Computed values

compound & space group & system & theory & result & experimental value \\
\hline
AlGaO$_{3}$ (aluminum gallium oxide) & R$\bar{3}$, No. 148 & +3% biaxial strain in the (0001) plane & GW (G₀W₀@PBE) & calculated band gap 5.49 eV & AlGaO3 (alloy, R-3c): band gap = 6.45 eV (film, XPS energy-loss onset) \\
HgZn$_{2}$SeTe$_{2}$ & P3m1, No. 156 & -3.6% biaxial strain in the (0001) plane & r2SCAN & atomic volume 27.3 Å^3/atom & - \\